(10-10) YPtNi surface [No. 189], 5.9 Å slab
functional: HSE
average DOS within approximately ±0.2 eV of the Fermi level: 0.457 states/eV per atom

(110) B27 TiSi surface, 4.7 Å slab
functional: vdW-DF-cx
average DOS within approximately ±0.2 eV of the Fermi level: 0.875 states/eV per atom

Mn3FeNi2 [P4/mmm], (110) surface, 6.0 Å film
functional: MEAM (force field)
specific surface energy: 1.56 J m⁻²

BaYZn2Ge2 [No. 194], neutral barium-on-yttrium antisite defect, supercell size: 36 atoms
functional: HSE
average DOS within approximately ±0.4 eV of the Fermi level: 0.441 states/eV per atom

(110) CrFeSb4 surface [No. 10], 8.3 Å slab
functional: HSE
magnetic moment per atom: 1.00 Bohr magnetons per atom

WAs2 [No. 12], tellurium dopant on a tungsten site, on 1 of 12 sublattice sites
functional: GGA-PBEsol
average DOS within approximately ±0.4 eV of the Fermi level: 0.415 states/eV per atom

(010) Al2AsSb surface [No. 26], 7.2 Å slab
functional: LDA
theoretical minimum direct energy gap: 0.707 eV

SrWF5 [No. 15], molybdenum dopant on a tungsten site, on 1 of 4 sublattice sites
functional: HSEsol
remark: doubtful: a hybrid seldom loses a moment, so this one has probably kept a false state from its start
theoretical largest energy gap near the Fermi level: 2.897 eV
theoretical electronic gap between occupied and empty levels: 2.897 eV
total spin magnetic moment of the cell: 0.000 μB
maximum local spin moment: 2.595 μB

(11-20) Ti2CoNi2Si4 surface [No. 156], 3.8 Å slab
functional: r²SCAN
work function Φ: 4.32 eV

(100) Mg4RhCu surface [No. 97], 9.5 Å slab
functional: rMS-RPBEl
average DOS within approximately ±0.2 eV of the Fermi level: 0.402 states/eV per atom

SrAg8Ga4 [No. 12], neutral missing silver atom (10-fold site), vs. pure elements, 26 atoms/cell
functional: GGA-PBEsol
formation energy: 0.69 eV

ScPd5Si [No. 123], lead dopant on a silicon site, on 1 of 4 sublattice sites
functional: BEEF-vdW
remark: doubtful: it includes the strain energy of another functional's geometry
substitution energy E_sub: 2.59 eV

Sc3BiSe6 [No. 11]
functional: PET-OMat-S (machine-learned potential)
θ_D^el: 239.5 K

In2SnTe [No. 122]
functional: HSE
theoretical electronic gap between occupied and empty levels: 0.117 eV

gamma TiAl, germanium dopant on an aluminum site, on 1 of 16 sublattice sites
functional: GGA-PBEsol
substitution energy E_sub: -0.48 eV

Zr4NbN4 [No. 87], neutral zirconium-on-niobium antisite defect, supercell size: 36 atoms
functional: r²SCAN
mean radial displacement of the defect's first coordination shell (positive outward): 0.020 Å
largest displacement of a host atom: 0.027 Å

InGaF6 [No. 163], neutral gallium-on-indium antisite defect, supercell size: 48 atoms
functional: DD-r2SCANH
theoretical largest energy gap near the Fermi level: 10.40 eV
theoretical electronic gap between occupied and empty levels: 10.40 eV

(110) GaGe2Bi surface [No. 122], 6.4 Å slab
functional: HSEsol
remark: doubtful: it includes the strain energy of another functional's geometry
specific surface energy: 0.68 J m⁻²

SiO2 [No. 5], antimony dopant on a silicon site (site 4 of 4), dopant: Sb, 5%
functional: r²SCAN
total spin magnetic moment of the cell: 1 μB
maximum local spin moment: 0.214 μB

TiPdP [Pnma], (001) surface, 7.3 Å film
functional: HSE
average DOS within approximately ±0.2 eV of the Fermi level: 0.465 states/eV per atom

IrAg2CuAl4 [P3m1], (11-20) surface, 6.3 Å film
functional: HSE
remark: doubtful: the cells may differ in a second way, such as a distortion that only some of them made, so their differences needn't come from the stated change
average DOS within approximately ±0.2 eV of the Fermi level: 0.375 states/eV per atom

CaMgAg5 [No. 119]
functional: HSE12s
average DOS within approximately ±0.4 eV of the Fermi level: 0.306 states/eV per atom

Ga4As3Bi [No. 215]
functional: r²SCAN
volume: 24.9 A^3/atom

HfVGa [P4/nmm]
functional: r²SCAN
average DOS within approximately ±0.2 eV of the Fermi level: 0.783 states/eV per atom

(010) Hf3Pt2PdZnIn2 surface [No. 38], 12.9 Å slab
functional: vdW-DF-cx
remark: doubtful: it includes the strain energy of another functional's geometry
specific surface energy: 2.03 J m⁻²

delafossite PdCoO2 [No. 166], rhodium dopant on a palladium site, on 1 of 7 sublattice sites
functional: LDA
substitution energy E_sub: 0.20 eV

Zr4Co7Ge6 [No. 229]
functional: LDA
average DOS within approximately ±0.4 eV of the Fermi level: 0.541 states/eV per atom

LaNb2Ni9 [No. 12], neutral missing niobium atom, vs. pure elements, 36 atoms/cell
functional: GGA-PBEsol
formation energy: 2.27 eV

Fr2WBr6 [Fm-3m]
functional: BEEF-vdW
volume: 39.9 A^3/atom

(001) SrN surface [No. 12], 19.9 Å slab
functional: r2SCAN+D3(BJ)
average DOS within approximately ±0.2 eV of the Fermi level: 0.574 states/eV per atom

wurtzite InAs [P63mc]
functional: GFN1-xTB (tight binding)
volume: 28.1 A^3/atom
measured: InAs (F-43m): volume 27.79 Å³/atom (diffraction)

(0001) Au2Ga2Sn surface [No. 194], 19.1 Å slab
functional: r²SCAN
⟨d_NN⟩: 2.637 Å
separation of the film's two opposite outermost atomic planes: 17.29 Å
minimum atomic pair distance r_min: 2.571 Å